First-principles data

* MgP₃O₉ (Cc): DFT (r2SCAN) net magnetization 0.08 Bohr magnetons per atom
* KV4O8 (C2/m): r²SCAN+U effective density of states in the valence band at 300 K 2.5e+20 cm⁻³, separation of the two highest valence bands in the VBM spin channel 0.01 eV, energy offset to the valence-band maximum of the other spin channel 2.07 eV
* manganese(II) sulfate (F4̄3m): r²SCAN+U average volume per atom 21.7 Å^3/atom; vs experiment: MnSO4 (Cmcm): volume = 12.09 Å³/atom (diffraction)
* KLi₆SbO₆ (R3̄m): r²SCAN shifted to the HSE06 gap RI at 589 nm (polarization ⊥ c) 1.74, refractive index along the c axis at 589 nm 1.71
* Ru₂GeSb (Pmc2₁): DFT (r2SCAN) n(Ru 4d) per atom summed over filled states 7.5, occupied Ru 4d band center relative to the Fermi level -2.34 eV, n(Ge 4s) per atom summed over filled states 1.4, occupied Ge 4s band center relative to the Fermi level -8.92 eV, n(Ge 4p) per atom summed over filled states 2.6, occupied Ge 4p band center relative to the Fermi level -3.63 eV
* Bi₃InSe₆ (R3m): r²SCAN+rVV10 n(Bi 6s) per atom summed over filled states 2.0, occupied Bi 6s band center relative to the valence band maximum -10.47 eV, n(Bi 6p) per atom summed over filled states 2.3, n(In 5s) per atom summed over filled states 1.0, occupied In 5s band center relative to the valence band maximum -5.80 eV, n(In 5p) per atom summed over filled states 1.6
* AgNbS₂ (P6₃/mmc): DFT (r2SCAN) average Bader volume per Ag atom 22.5 Å3, average Bader volume per Nb atom 13.2 Å3, average Bader volume per S atom 20.4 Å3
* CsSbTeO₆ (P312): DFT (r2SCAN) n(Te 5s) per atom summed over filled states 0.8, occupied Te 5s band center relative to the valence band maximum -9.12 eV, n(Te 5p) per atom summed over filled states 1.3, occupied Te 5p band center relative to the valence band maximum -4.64 eV, n(O 2p) per atom summed over filled states 5.0, occupied O 2p band center relative to the valence band maximum -1.80 eV